Within DFT (LDA), CdI2-type VTe2 (under biaxial strain of -4.5% in the (0001) plane) is found to have a mean atomic volume of 23 Å³/atom. Measurements on unstrained VTe2 (C2/m) find a volume of 24.47 Å³/atom (diffraction).

Mn2CoSi (F-43m) (constrained to the Mn2RuSi lattice) was studied in HISS, where its theoretical band gap equals 0.0 eV.

Within DFT (PBEsol), In3GaP4 (Amm2) is found to have a mean atomic volume of 24 Å³/atom.

Within hybrid DFT (HSE06), Ru4NiRh3P4 (P-43m) is found to have a mean atomic volume of 13 Å³/atom.

Within r2SCAN+rVV10, Ge3C (P3m1) is found to have a formation energy per atom of 0.6 eV/atom.

Within DFT (r2SCAN), CoB (Cmcm) is found to have a wavenumber of the lowest-lying optical phonon at the Brillouin zone centre (negative if imaginary) of 193.2 cm^-1.

LiScSTe (P3m1) was studied in hybrid DFT (HSE06), where its mean atomic volume equals 24 Å³/atom.

Cu4SnSiS6 (Cm) was studied in PBEsol+D3, where its formation energy per atom equals -0.5 eV/atom.

Y4N2Br5Cl (Cm) was studied in hybrid DFT (HSE06), where its CBM effective mass equals 1.50 m_0.

Within PBEsol+D3, Cd2ZnSeTe2 (I-4m2) is found to have a Voigt–Reuss–Hill shear modulus of 16.89 GPa, an E_Hill of 45.76 GPa, an elastic constant C11 of 80.71 GPa, an elastic constant C12 of 31.36 GPa and an elastic constant C13 of 45.49 GPa.

Within DFT (PBEsol), SrTa2O6 (P-31m) is found to have a wavenumber of the lowest-lying optical phonon at the Brillouin zone centre (negative if imaginary) of 25.55 cm^-1, an average κ_L at 300 K of 4.560 W m-1 K-1, a κ_ph(300 K) perpendicular to the c axis of 5.435 W m-1 K-1, a lattice thermal conductivity in the c direction at 300 K of 2.809 W m-1 K-1 and a mean phonon thermal conductivity κ_ph at 300 K, excluding phonon-isotope scattering of 4.563 W m-1 K-1.

Ni2AuCd (P4/mmm) was studied in DFT (r2SCAN), where its a-axis lattice constant equals 4.064 Å, its c-axis lattice parameter equals 3.442 Å, its ρ equals 12.46 g/cc, its mean distance to the closest neighbouring atom equals 2.663 Å, its minimum first-shell distance around Ni equals 2.663 Å and its largest Ni–ligand distance in the first coordination shell equals 2.874 Å.

Within DFT (PBEsol), RbKZnO2 (I4mm) is found to have a CBM effective mass of 0.57 m_0.

Zn2SbTe (Amm2) (constrained to the Cu2SbTe lattice) was studied in DFT (PBEsol), where its mean density of states in a window of roughly ±0.2 eV centred on E_F equals 0.383 states/eV per atom, its average v_F equals 7.288 10⁵ m/s, its Drude ħω_p (rms average over x, y and z) equals 5.880 eV and its (ρλ)_avg over directions equals 13.94 10⁻¹⁶ Ω m².

Within r2SCAN+D3(BJ), WNbS2Se2 (Amm2) is found to have a mean atomic volume of 20 Å³/atom.

InAl3P4 (Cm) was studied in PBE0+SOC, where its theoretical minimum direct band gap equals 3.106 eV.

NiPdGaAl (F-43m) was studied in DFT (PBEsol), where its elastic constant C44 equals 82.09 GPa, its Drude ħω_p (rms average over x, y and z) equals 7.533 eV, its (ρλ)_avg over directions equals 7.613 10⁻¹⁶ Ω m² and its Poisson's ratio ν_H in the Hill approximation equals 0.387.

Within HSEsol+SOC, YAu3P (I4mm) is found to have a mean density of states in a window of roughly ±0.2 eV centred on E_F of 0.249 states/eV per atom.

Within hybrid DFT (HSE06), Sr3PbO4 (I4mm) is found to have a theoretical band gap of 3.1 eV.

Within DFT (PBEsol), LaBi2O4Cl (P4/mmm) is found to have a theoretical minimum direct band gap of 1.518 eV. Measurements on LaBi2O4Cl (P21/c) find a band gap of 2.79 eV (powder, optical absorption edge).

RbKNaTiOF5 (Imm2) was studied in hybrid DFT (HSE06) (remark: doubtful: it includes the strain energy of another functional's geometry), where its excess enthalpy over a mechanical mixture of I4mm K2NaTiOF5 and I4mm Rb2NaTiOF5 equals 1.630 meV atom⁻¹.

Within r2SCAN+D4, BaBiO2I (I4mm) is found to have a wavenumber of the lowest-lying optical phonon at the Brillouin zone centre (negative if imaginary) of 55.69 cm^-1, an average high-frequency dielectric constant of 5.148, a n_avg (long-wavelength limit, mean over directions) of 2.269 and a linear birefringence (e-ray index minus o-ray index) of -0.234.

Within MACE-MPA-0 (machine-learned potential), MgCdZn2O4 (I-4m2) is found to have a wavenumber of the lowest-lying optical phonon at the Brillouin zone centre (negative if imaginary) of 99.34 cm^-1.

MgAgZn (Imma) was studied in MACE-MPA-0 (machine-learned potential) (remark: without LO-TO splitting), where its top zone-centre optical mode equals 242 cm^-1.